Computed values

tetragonal HfZr2TiO8 (P-42m) was studied in RS-DDH, where its computed energy band gap equals 5.4 eV.

Within GGA-PBEsol, rhombohedral Ca2Rh3Ni (R-3m) (-2% uniaxial strain along [1-100]) is found to have a N(E) within ~0.2 eV of E_F of 0.897 states/eV per atom, an energy relative to the unstrained structure of 3.320 meV atom⁻¹ and a uniaxial stress σ (positive in tension) of -3.250 GPa.

trigonal BaSi2 (P-3m1) (at 1 GPa) was studied in PET-OMAD-S (machine-learned potential), where its C44 equals 52.52 GPa, its VRH Poisson's ratio equals 0.241, its aggregate compressional wave velocity V_P equals 4.815 km s⁻¹, its polycrystalline transverse sound velocity equals 2.811 km s⁻¹ and its Debye temperature from elastic constants equals 321.3 K. In the lab, BaSi2 (Pnma) at ambient pressure shows a longitudinal speed of sound of 4.1 km/s (measured sound velocity) and a Debye temperature of 260 K.

Within OFR2, orthorhombic Ta2WVC4 (Cmmm) is found to have a N(E) within ~0.2 eV of E_F of 0.449 states/eV per atom.

Within r²SCAN, orthorhombic LaYGaGe (Amm2) is found to have a V/N of 25 Å³ per atom.

Within r²SCAN, orthorhombic La2PdPtIn2Ga4 (C222) is found to have a mean nearest-neighbour (NN) distance of platinum for a coordination number of 4 of 2.648 Å.

Within r²SCAN, orthorhombic GaBiO4 (Cmmm) (+4.5% shear strain between [100] and [001]) (remark: doubtful) is found to have a lowest zone-center optical phonon frequency (negative if imaginary) of 86.71 cm^-1.

Within LDA+SOC, tetragonal VSe4 (P4/mcc) (on the lattice of NbSe4) is found to have a N(E) within ~0.2 eV of E_F of 0.371 states/eV per atom.

Within MACE-MPA-0 (machine-learned potential), orthorhombic NiB (Cmcm) (remark: without LO-TO splitting) is found to have a highest-frequency Γ mode without LO–TO splitting of 694 cm^-1.

tetragonal AsGaO2S (P4mm) was studied in HSE06+D3, where its V/N equals 14 Å³ per atom.

trigonal SbGa3P2As2 (P3m1) (at 4 GPa) was studied in LDA, where its N(E) within ~0.2 eV of E_F equals 0.268 states/eV per atom.

Within PET-OMAD-S (machine-learned potential), tetragonal Ta2Co (I4/mcm) is found to have a V/N of 15 Å³ per atom. Measurements on it find a volume of 15.49 Å³/atom (diffraction).